PET-OMAD-S (machine-learned potential) run on Ga5P2As2Sb (I-4m2) (remark: without LO-TO splitting) finished: highest phonon wavenumber at q = 0 (without LO–TO splitting) = 341 cm^-1
PET-MAD-S 1.6 (machine-learned potential) run on wurtzite gallium mononitride (P63mc) (remark: without LO-TO splitting) finished: highest phonon wavenumber at q = 0 (without LO–TO splitting) = 682 cm^-1 [experiment: highest zone-centre phonon 692 cm⁻¹ (300 K, inelastic x-ray scattering)]